Calculations on Ti3C2 in P-3m1 with r2SCAN meta-GGA yield a ρ of 4.61 g cm⁻³, a ΔE vs. competing phases of 55 meV atom⁻¹, an atomisation energy per atom of 6.70 eV per atom and an electronic density of states at the Fermi level N(E_F) of 0.59 per eV per atom.

With r2SCAN meta-GGA, we obtain for PdPt2Sb2 in R-3m an atomic volume of 19.9 Å^3/atom.

Calculations on MgNiGe₂O₆ in C2/c, no. 15 with Boltzmann equation in r²SCAN+U (remark: without scattering by spins) yield a κ_lat anisotropy ratio (max/min) at 300 K from BTE calculations using r2SCAN with a Hubbard U correction of 1.79, a lattice thermal conductivity along the least conductive direction at 300 K (BTE, r2SCAN+U) of 10.79 W/m·K, a κ_l,avg (300 K, phonon BTE, r2SCAN+U) of 13.66 W/m·K and a κ_l,avg at T = 300 K and grain size d = 50 nm from r²SCAN+U of 5.9 W/m·K.

Calculations on CdI2-type HfSe₂ (temperature: 600, bands: hse06, carriers: holes, doping: 19) with AMSET without the carriers' screening of phonons (r²SCAN's bands fitted to HSE06's, with spin-orbit coupling) yield a thermoelectric power from AMSET for 10¹⁹ holes/cm³ at 600 K of 365 uV/K, a maximum p-type power factor at 600 K from AMSET of 10.5 μW/(cm K²), a doping-optimised p-type AMSET power factor along the most favourable axis at 600 K of 11.9 μW/(cm K²), an AMSET peak σS² along the most favorable axis divided by σS² along the least favorable axis at equal p-type doping and 600 K of 1.5 and a ZT_max (p-type, T = 600 K, κ_ph assumed) of 0.43.

With Boltzmann equation in r²SCAN, with O's mass set to 1, we obtain for RuTa₂O₇F in Cmmm, no. 65 (temperature: 300, mass of: O, mass: 1.0) a mean phonon Γ/ω at 300 K (r2SCAN BTE, atomic mass of one species altered) of 0.91 %, a wave-like tunneling fraction of the lattice thermal conductivity at 300 K from the Boltzmann transport equation in r2SCAN with the mass of one element altered of 0.64 %, a four-phonon contribution to the total scattering rate of heat-carrying phonons at 300 K with one element's mass modified (BTE, r2SCAN) of 7.3 % and a phonon mean free path at 50% cumulative lattice thermal conductivity at 300 K (BTE, r2SCAN, one element's mass changed) of 86.4 nm.

With r²SCAN+rVV10, we obtain for V₂O₅ in Pnma, no. 62 an atomic volume of 12.4 Å^3/atom. When V2O5 (Pmmn) is measured, the volume is 12.65 Å³/atom (diffraction).

With DFT (r²SCAN), we obtain for ordered Ba₀.₅Sr₀.₅Fe₂O₄ in P3̄1m, no. 162 (start: r²SCAN) a r²SCAN bandgap before the G₀W₀ correction of 2.79 eV.

Calculations on Y₇In₃N₂ in I4/mmm, no. 139 with r2SCAN meta-GGA yield an atomic volume of 24.2 Å^3/atom.

With r2SCAN meta-GGA, we obtain for the (1 1 0) face of half-Heusler MgNiSb (without spin polarization) a surface energy per unit area of 1.10 J m-2.

Calculations on Sc6SbO12 in R-3 with r2SCAN meta-GGA yield a magnetization M of 0.05 μB per atom.

With r2SCAN meta-GGA, we obtain for delafossite CuGaO2 in R-3m an aa component of the lattice thermal conductivity tensor at 300 K (BTE with r2SCAN force constants) of 23.65 W/m·K, a κ_L along b at 300 K (r2SCAN, phonon BTE) of 23.65 W/m·K, a r2SCAN BTE lattice thermal conductivity along c at 300 K of 43.79 W/m·K, a thermal-conductivity-weighted median phonon mean free path at 300 K from r2SCAN BTE calculations of 134.1 nm, an isotropic average of the lattice thermal conductivity tensor at 300 K without isotopic disorder (phonon Boltzmann equation, r2SCAN meta-GGA) of 30.92 W/m·K and a 4ph scattering rate Γ_4ph normalised by the total rate for heat-carrying modes at 300 K (BTE with r2SCAN force constants) of 13.3 %.

With r2SCAN meta-GGA, we obtain for the (3 1 1) face of spinel ZnAl₂Se₄ a surface energy per unit area of 0.49 J m-2.

With r2SCAN meta-GGA, we obtain for Ca₁₆Zr₉Ta₇O₄₁N₇ in P1, no. 1 an atomic volume of 12.7 Å^3/atom.

With G0W0@r²SCAN, we obtain for KNaO in P4/nmm, no. 129 a calculated minimum direct gap minus fundamental gap from G0W0, excluding exciton binding of 0.11 eV.

With HSE06 hybrid DFT, we obtain for CdIrF₆ in R3̄, no. 148 a calculated min. direct gap of 2.08 eV.

Calculations on ZnInGaO₄ in R3m, no. 160 with an optimally tuned hybrid with spin-orbit coupling yield a calculated band gap of 3.76 eV. As measured, ZnInGaO4 (R-3m) has a band gap of 3.27 eV (powder, optical gap).

Calculations on spinel ZnGa₂O₄ with r²SCAN0 yield a static dielectric constant of 9.8. Measurements on it find a static permittivity of 10.5 (microwave Hakki-Coleman resonator).

Calculations on stannite CuZn₂GaSe₄ in I4̄2m, no. 121 with Boltzmann equation in the hybrid HSE06 yield a coherence fraction κ_C/κ_L at 300 K (HSE06, BTE) of 1.93 %, a lattice thermal conductivity anisotropy ratio κ_max/κ_min at 300 K (BTE, HSE06) of 1.14, a HSE06 Boltzmann-transport lattice thermal conductivity κ_l along the poorest-conducting direction at 300 K of 8.12 W/m·K, a HSE06 mean relative line width of the phonon modes at 300 K from the Peierls-Boltzmann equation of 1.43 % and a Tr(κ_ph)/3 at 300 K at the HSE06 level of 8.5 W/m·K.

With HSE06, on the structure from r²SCAN+rVV10, we obtain for Ga2Se5 in I4/m an ion-clamped dielectric constant from the HSE06 hybrid functional of 9.40.

With r2SCAN meta-GGA, we obtain for LiTaNb₂ in Cmmm, no. 65 a bulk modulus K of 88 GPa.

With HSE06 hybrid DFT, we obtain for Cu₂CdGeTe₂S₂ in C2, no. 5 a calculated band gap of 1.13 eV.

With Meep, on r²SCAN+U with the gap of HSE06, we obtain for LiGdMo₂O₈ in P2/c, no. 13 a polarization extinction ratio (PER) of the wire grid at 248 nm of 15.7 dB and a TM transmittance of the wire-grid polarizer at 248 nm of 49 %.

With HSE06 hybrid DFT, we obtain for SmCuS₂ in P2₁/c, no. 14 (remark: 4f levels left out) a calculated min. direct gap of 2.09 eV and a calculated band-gap energy (incl. SOC) of 2.08 eV.

Calculations on MnCo₅Ga₂ in I4/mmm, no. 139 with r2SCAN meta-GGA (remark: the magnetic order is undecided) yield a largest site-resolved magnetic moment of 3.26 μB, a spontaneous magnetization of 1.31 T, an abs(P(E_F)) of 40 % and an energy of the lowest non-ferromagnetic order relative to the ferromagnetic state of 4 meV per magnetic atom.